Simulation summary

According to HSE06, simple cubic barium bismuthate (16 GPa) has a density of states within about 0.2 eV of the Fermi energy of 0.112 states/eV per atom. At the r2SCAN level, VNiGe (P4/nmm) shows a density of states within about 0.2 eV of the Fermi energy of 0.975 states/eV per atom. According to HSE06, SnIn2GeP4 (Fmm2) (+1.5% biaxial strain in the (001) plane) has a density of states within about 0.2 eV of the Fermi energy of 0.061 states/eV per atom. At the r2SCAN+D3(BJ) level, In3Te4 (R-3m) (-1.6% uniaxial strain along [1-100]) shows a density of states within about 0.2 eV of the Fermi energy of 0.192 states/eV per atom, a ΔE vs. the undeformed cell of 1.554 meV atom⁻¹ and a uniaxial tensile stress (negative in compression) of -1.024 GPa. At the HSE06 level, BaZrAs2 (P63/mmc) (-1% biaxial strain in the (10-10) plane) shows a density of states within about 0.2 eV of the Fermi energy of 0.098 states/eV per atom. At the vdW-DF-cx level, trigonal Cu2Al3 (P-3m1, #164) shows a density of states within about 0.2 eV of the Fermi energy of 0.283 states/eV per atom. At the PBEsol level, monoclinic Sn2Si4GeC (Pm, #6) (3 GPa) shows a density of states within about 0.2 eV of the Fermi energy of 0.135 states/eV per atom. According to PBEsol, Co2Cu3Ni3 (Pm) has a density of states within about 0.2 eV of the Fermi energy of 0.998 states/eV per atom, a spin polarization ratio near the Fermi energy of -66.89 % and a maximum site-projected spin moment of 1.704 μ_B. At the r2SCAN level, NiAgPd2In2 (P3m1) (on the lattice of NiAgCu2In2) shows a density of states within about 0.2 eV of the Fermi energy of 0.400 states/eV per atom. At the PBEsol level, BaRh2P2 (I4/mmm) shows a density of states within about 0.2 eV of the Fermi energy of 0.631 states/eV per atom. According to LAK, NbPd2Au (R-3m) has a density of states within about 0.2 eV of the Fermi energy of 0.684 states/eV per atom and a mean carrier speed at the Fermi energy of 5.566 10⁵ m/s. At the mBEEF level, NbCu3Al (Cmcm) shows a density of states within about 0.2 eV of the Fermi energy of 0.446 states/eV per atom. According to r2SCAN, L12 Fe3Ge (under biaxial strain of +2% in the (001) plane) has a density of states within about 0.2 eV of the Fermi energy of 0.396 states/eV per atom, a mean carrier speed at the Fermi energy of 5.254 10⁵ m/s, a spin polarization ratio near the Fermi energy of 4.18 %, a maximum site-projected spin moment of 2.737 μ_B, a ΔE vs. the undeformed cell of 4.690 meV atom⁻¹ and a ⟨σ∥⟩ (tension positive) of 3.036 GPa. When unstrained Fe3Ge (Pm-3m) is measured, the ordered moment is 2.2 μB (for Fe, magnetization and Mossbauer spectroscopy). According to PBEsol, Co2Pt2NiAl (C2/m) (-1.5% uniaxial strain along [001]) has a density of states within about 0.2 eV of the Fermi energy of 1.078 states/eV per atom, a spin polarization ratio near the Fermi energy of -56.23 %, a maximum site-projected spin moment of 1.480 μ_B, a ΔE vs. the undeformed cell of 2.447 meV atom⁻¹ and a uniaxial tensile stress (negative in compression) of -4.230 GPa. At the HSEsol level, monoclinic CoPt3Pd4 (C2/m, #12) shows a density of states within about 0.2 eV of the Fermi energy of 0.538 states/eV per atom, a spin polarization ratio near the Fermi energy of -44.13 % and a maximum site-projected spin moment of 2.483 μ_B. At the LDA level, rhombohedral TaHf2C2 (R-3m, #166) shows a density of states within about 0.2 eV of the Fermi energy of 0.683 states/eV per atom. At the r2SCAN level, rhombohedral NaLi2WF6 (R-3, #148) (remark: doubtful: the average over energy may be far from the value at the Fermi level itself, and can even change the other way) shows a density of states within about 0.2 eV of the Fermi energy of 1.618 states/eV per atom. According to r2SCAN, ZrNb2Pt (Ama2) (at 3 GPa) has a density of states within about 0.2 eV of the Fermi energy of 0.600 states/eV per atom. According to r2SCAN, hexagonal HfMnC (P-62m, #189) has a density of states within about 0.2 eV of the Fermi energy of 0.436 states/eV per atom. According to PBEsol+SOC, CeAu6Si2 (P4/mmm) (remark: doubtful) has a density of states within about 0.2 eV of the Fermi energy of 1.047 states/eV per atom. At the PBEsol level, orthorhombic Co2Zn2CdSn (Amm2, #38) shows a density of states within about 0.2 eV of the Fermi energy of 0.533 states/eV per atom. At the HSE06 level, tetragonal MoAg4 (I4/mmm, #139) shows a density of states within about 0.2 eV of the Fermi energy of 0.357 states/eV per atom. At the LDA level, monoclinic Au2AgCu2Sn2 (C2/m, #12) (using the Au2AgCu2Ga2 cell parameters) shows a density of states within about 0.2 eV of the Fermi energy of 0.254 states/eV per atom. At the HSE06 level, orthorhombic Ni5Cu2 (Immm, #71) shows a density of states within about 0.2 eV of the Fermi energy of 0.239 states/eV per atom, a spin polarization ratio near the Fermi energy of -17.56 % and a maximum site-projected spin moment of 0.964 μ_B.